First-principles data

Formula; Symmetry; System; Theory; Remark; Theoretical electronic band gap [eV]; measured
V2Ir3Zn; P4/mmm; -; PBEsol+SOC; -; 0.00; -
C4H4S2; P21; -; HLE17; -; 2.16; -
AuIn3P2Te2; P-4m2; -; HSE06; -; 0.25; -
LaGaPBi; C2221; -; PBEsol; -; 0.00; -
ScSi2; Cmcm; [010]–[100] shear strain: +4.5%; vdW-DF3-opt2; -; 0.00; -
SnHg5S6; P2/m; -; HSE06; -; 0.00; -
delafossite LaCuO2; -; (11-20) biaxial strain, ε = +3%; LDA; -; 2.52; -
Ni3Au2Ga2; R-3m; -; HSE06; -; 0.00; -
In2SbAsS6Se2; P1; -; TPSSh; -; 2.65; -
Ge7Si6C3; R3m; -; MGGAC; -; 0.00; -
RuIn3; P42/mnm; (110) biaxial strain, ε = +1.5%; PBEsol; -; 0.15; -
Mo3Al; Fm-3m; -; TM; -; 0.00; Mo3Al (Pm-3n): band gap = 0 eV (a metal, no gap)
Ge2N2O; Cmc21; [100]–[010] shear strain: +3.38%; DD-r2SCANH; -; 5.49; -
Zr2W2N3; C2/m; -; HSE06; -; 0.00; -
Cd2ZnSe2Te; I-4m2; -; B1WC; -; 1.39; -
Ni4V2Ge5; Ibam; -; HSE12; -; 0.00; -
BaK2GeSSe3; P1; -; r2SCANh; -; 3.03; -
TiPtAl2; P21/m; -; HSE06; -; 0.00; -
Fe2AsI; R3m; -; HSE06; -; 0.00; -
InGa2BP4; Pm; -; HSE06; -; 1.27; -
TiCoNiAl; P4222; -; HSE06; -; 0.00; -
SnBiSe3; R-3; (0001) biaxial strain, ε = +0.8%; r2SCANh; -; 0.74; -
BaOsGeO6; P312; -; GW (G₀W₀@HSE06); doubtful; 2.17; -
Ba2CdSeO6; Fm-3m; -; QSGW; -; 2.59; -